Simulation summary

| compound | space group | method | remark | result | measured |
|---|---|---|---|---|---|
| Nd3Fe5O12 | Ia-3d | r2SCAN+U | 4f moments left out | maximum local moment m_max 3.99 μ_B; saturation magnetization 0.23 T; energy gain of the FM state over the most stable alternative spin configuration -193 meV per magnetic atom | - |
| monoclinic Mo9O26 | P2/c | HSE06 hybrid DFT | - | maximum local moment m_max 0.13 μ_B; saturation magnetization 0.02 T | - |
| Y2S | R-3m | r2SCAN meta-GGA | - | maximum local moment m_max 0.10 μ_B; saturation magnetization 0.00 T; magnitude of the spin polarisation of the Fermi-level density of states 0.00 %; energy gain of the FM state over the most stable alternative spin configuration -11 meV per magnetic atom | - |
| Fe3Si | Fm-3m | r2SCAN meta-GGA | - | maximum local moment m_max 2.65 μ_B; saturation magnetization 1.72 T; magnitude of the spin polarisation of the Fermi-level density of states 40 %; energy gain of the FM state over the most stable alternative spin configuration 80 meV per magnetic atom | ordered moment = 1.35 μB (DO3 ordered, for Fe, polarized neutron diffraction), saturation magnetisation = 1.24 T |
| Ra7CaMn4Fe4O24 | R3m | r2SCAN meta-GGA | - | maximum local moment m_max 3.33 μ_B; saturation magnetization 0.62 T; magnitude of the spin polarisation of the Fermi-level density of states 100 %; energy gain of the FM state over the most stable alternative spin configuration 9 meV per magnetic atom | - |
| Fe2VSe3 | Pmmn | r2SCAN+rVV10 | the magnetic order is undecided | maximum local moment m_max 2.93 μ_B; saturation magnetization 0.00 T; magnitude of the spin polarisation of the Fermi-level density of states 0.00 % | - |
| U2NiC2 | I4/mmm | r2SCAN meta-GGA | - | maximum local moment m_max 1.09 μ_B; saturation magnetization 0.00 T; magnitude of the spin polarisation of the Fermi-level density of states 0.00 %; energy gain of the FM state over the most stable alternative spin configuration -6 meV per magnetic atom | - |
| Sr8Zr7VO24 | P-1 | r2SCAN0 | the magnetic order is undecided | maximum local moment m_max 0.80 μ_B; saturation magnetization 0.00 T; energy gain of the FM state over the most stable alternative spin configuration 0.0 meV per magnetic atom | - |
| Ca32Ti7MoN32 | P1 | r2SCANh | the magnetic order is undecided | maximum local moment m_max 0.05 μ_B; saturation magnetization 0.02 T | - |
| Sc2Al | P63/mmc | r2SCAN meta-GGA | the magnetic order is undecided | maximum local moment m_max 0.32 μ_B; saturation magnetization 0.14 T; magnitude of the spin polarisation of the Fermi-level density of states 54 %; energy gain of the FM state over the most stable alternative spin configuration 2 meV per magnetic atom | - |
| FeSn2 | I4/mcm | r2SCAN meta-GGA | - | maximum local moment m_max 2.51 μ_B; saturation magnetization 0.00 T; magnitude of the spin polarisation of the Fermi-level density of states 0.00 %; energy gain of the FM state over the most stable alternative spin configuration -63 meV per magnetic atom | ordered moment = 1.6 μB (tetragonal, for Fe, neutron diffraction) |
| Cu6GaO8 | Fm-3m | r2SCANh | the magnetic order is undecided | maximum local moment m_max 0.66 μ_B; saturation magnetization 0.06 T | - |
| Ho8CoCu8Pb7 | Fmm2 | r2SCAN meta-GGA | 4f moments left out; the magnetic order is undecided | maximum local moment m_max 1.30 μ_B; saturation magnetization 0.01 T; magnitude of the spin polarisation of the Fermi-level density of states 3 %; energy gain of the FM state over the most stable alternative spin configuration 2 meV per magnetic atom | - |
| UFe4Al8 | I4/mmm | r2SCAN meta-GGA | the magnetic order is undecided | maximum local moment m_max 2.22 μ_B; saturation magnetization 0.13 T; magnitude of the spin polarisation of the Fermi-level density of states 9 %; energy gain of the FM state over the most stable alternative spin configuration -28 meV per magnetic atom | ordered moment = 1.08 μB (for Fe, the antiferromagnetic component of a canted Fe moment, at 4.2 K, by neutron diffraction, on a single crystal) |
| Pd2Pt3 | I4/mmm | r2SCAN meta-GGA | - | maximum local moment m_max 0.36 μ_B; saturation magnetization 0.25 T; magnitude of the spin polarisation of the Fermi-level density of states 29 % | - |
| Y15CoSe16S16 | P1 | r2SCAN meta-GGA | - | maximum local moment m_max 2.61 μ_B; saturation magnetization 0.00 T; energy gain of the FM state over the most stable alternative spin configuration -1 meV per magnetic atom | - |
| Gd6FeBi2 | P-62m | r2SCAN meta-GGA | - | maximum local moment m_max 7.52 μ_B; saturation magnetization 2.05 T; magnitude of the spin polarisation of the Fermi-level density of states 44 %; energy gain of the FM state over the most stable alternative spin configuration -129 meV per magnetic atom | - |
| SrGd2O4 | Pnma | HSE06 hybrid DFT | - | maximum local moment m_max 6.86 μ_B; saturation magnetization 0.00 T; energy gain of the FM state over the most stable alternative spin configuration -2 meV per magnetic atom | ordered moment = 6.8 μB (for Gd, 1.6 K, powder neutron diffraction) |
| Zr2VAl3 | R-3m | r2SCAN-L | - | maximum local moment m_max 1.77 μ_B; saturation magnetization 0.00 T; magnitude of the spin polarisation of the Fermi-level density of states 0.00 %; energy gain of the FM state over the most stable alternative spin configuration -165 meV per magnetic atom | - |
| Lu17Al6HfO36 | P1 | r2SCAN meta-GGA | the magnetic order is undecided | maximum local moment m_max 0.14 μ_B; saturation magnetization 0.02 T | - |
| BaNdMn2O5 | P4/mmm | r2SCAN meta-GGA | 4f moments left out | maximum local moment m_max 3.54 μ_B; saturation magnetization 0.00 T; magnitude of the spin polarisation of the Fermi-level density of states 0.00 %; energy gain of the FM state over the most stable alternative spin configuration -139 meV per magnetic atom | - |
| FeIn7V8O28 | P1 | r2SCAN+U | the magnetic order is undecided | maximum local moment m_max 3.45 μ_B; saturation magnetization 0.22 T; energy gain of the FM state over the most stable alternative spin configuration 0.0 meV per magnetic atom | - |
| Np2Ru3Ge | R-3m | r2SCAN meta-GGA | - | maximum local moment m_max 3.48 μ_B; saturation magnetization 0.69 T; magnitude of the spin polarisation of the Fermi-level density of states 45 %; energy gain of the FM state over the most stable alternative spin configuration 104 meV per magnetic atom | - |
| PrPa2O6 | P-3m1 | r2SCAN meta-GGA | 4f moments left out; the magnetic order is undecided | maximum local moment m_max 0.38 μ_B; saturation magnetization 0.09 T; magnitude of the spin polarisation of the Fermi-level density of states 100 %; energy gain of the FM state over the most stable alternative spin configuration 0.0 meV per magnetic atom | - |
| KGe2VO6 | C2/c | r2SCAN+U | - | maximum local moment m_max 1.56 μ_B; saturation magnetization 0.19 T; energy gain of the FM state over the most stable alternative spin configuration 1 meV per magnetic atom | - |
| Fe7Co | Im-3m | r2SCAN meta-GGA | - | maximum local moment m_max 2.82 μ_B; saturation magnetization 2.55 T; magnitude of the spin polarisation of the Fermi-level density of states 64 %; energy gain of the FM state over the most stable alternative spin configuration 174 meV per magnetic atom | - |
| Pb7BiAl16Te32 | I422 | HSEsol | the magnetic order is undecided | maximum local moment m_max 0.38 μ_B; saturation magnetization 0.01 T | - |
| MgRuO4 | P2/c | r2SCAN meta-GGA | - | maximum local moment m_max 0.82 μ_B; saturation magnetization 0.00 T; energy gain of the FM state over the most stable alternative spin configuration -55 meV per magnetic atom | - |
| MnGaAl2 | P42/mnm | r2SCAN meta-GGA | - | maximum local moment m_max 1.83 μ_B; saturation magnetization 0.00 T; magnitude of the spin polarisation of the Fermi-level density of states 0.00 %; energy gain of the FM state over the most stable alternative spin configuration -23 meV per magnetic atom | - |
| Co3Ga2 | R-3m | r2SCAN meta-GGA | - | maximum local moment m_max 1.47 μ_B; saturation magnetization 0.00 T; magnitude of the spin polarisation of the Fermi-level density of states 0.00 %; energy gain of the FM state over the most stable alternative spin configuration -14 meV per magnetic atom | - |
| Cr2NbO6 | P42/mnm | r2SCAN meta-GGA | - | maximum local moment m_max 2.09 μ_B; saturation magnetization 0.63 T; magnitude of the spin polarisation of the Fermi-level density of states 100 %; energy gain of the FM state over the most stable alternative spin configuration 32 meV per magnetic atom | - |
| BaGd2MgO5 | Immm | r2SCAN meta-GGA | - | maximum local moment m_max 6.85 μ_B; saturation magnetization 0.00 T; energy gain of the FM state over the most stable alternative spin configuration -4 meV per magnetic atom | - |